| crystal | symmetry | method | V/N [A^3/atom] | experimental value |
|---|---|---|---|---|
| patronite VS4 | C2/c | DFT (r2SCAN) | 22.7 | volume = 20.99 Å³/atom (diffraction) |
| NaOH·2H$_2$O | #107 | r2SCAN+rVV10 | 7.7 | - |
| MgBe$_2$Al$_2$C$_3$ | #164 | DFT (r2SCAN) | 9.8 | - |
| c-Na$_3$SbS$_4$ | - | DFT (r2SCAN) | 23.1 | Na3SbS4 (P-421c): volume = 23.39 Å³/atom (diffraction) |
| InSbTe$_3$ | #160 | HSE06+D3 | 29.9 | - |
| Cd$_4$GeS$_6$ | #9 | HSEsol | 23.1 | volume = 23.09 Å³/atom (diffraction) |
| Ra2TeF2 | I4/mmm | r2SCANh | 29.1 | - |
| Sn$_3$Ge$_2$Sb$_2$Te$_8$ | #164 | r2SCAN+rVV10 | 30.6 | - |
| SrLa$_4$Sb$_4$Se | #139 | DFT (r2SCAN) | 34.6 | - |
| LiYOTe | P4/nmm | r2SCANh | 19.3 | - |
| La$_3$FeSb$_6$ | #67 | DFT (r2SCAN) | 29.4 | - |
| As2Te2Se | Cm | DFT (r2SCAN) | 36.1 | - |